Computed values

Zn$_{4}$S$_{2}$SeTe in P3m1 (under uniaxial strain of -1% in the [0001] direction) was studied in r2SCAN meta-GGA, where its average electron effective mass equals 0.17 m₀.
Rb$_{2}$PdF$_{3}$Cl in Amm2 was studied in r2SCAN meta-GGA (remark: doubtful), where its average electron effective mass equals 2.12 m₀.
BaSrCa$_{2}$S$_{8}$ in P422 was studied in SCAN (remark: doubtful), where its average electron effective mass equals 0.61 m₀.
Within HSE06 hybrid DFT, ZnMgSe$_{2}$ in Pmc2$_{1}$ is found to have an average electron effective mass of 0.17 m₀.
Within r2SCAN+D3(BJ), Al6Te2Se3S in P3m1 (-1% biaxial strain in the (0001) plane) is found to have an average electron effective mass of 0.45 m₀.
CsCa$_{2}$BiO$_{5}$ in Immm was studied in HSE06 hybrid DFT, where its average electron effective mass equals 0.53 m₀.
Within r2SCAN meta-GGA, wurtzite zinc(II) selenide in P6$_{3}$mc (under uniaxial strain of +3% in the [11$\bar{2}$0] direction) is found to have an average electron effective mass of 0.13 m₀. Experiment gives unstrained ZnSe (F-43m) an electron mass of 0.13 m_e.
Within r2SCAN meta-GGA, In$_{4}$TeS$_{3}$ in P2$_{1}$ is found to have an average electron effective mass of 0.44 m₀.
LaAgOSe in P4/nmm was studied in DFT (PBEsol), where its average electron effective mass equals 0.24 m₀.
HfH$_{2}$Se$_{2}$ in C2/m was studied in TASK (remark: doubtful), where its average electron effective mass equals 0.55 m₀.
MgHgZn$_{3}$Te$_{5}$ in Imm2 was studied in v2-sregTM, where its average electron effective mass equals 0.10 m₀.
SrAuO$_{2}$ in C2/m (under uniaxial strain of -1.5% in the [010] direction) was studied in mBJ (remark: doubtful), where its average electron effective mass equals 1.35 m₀.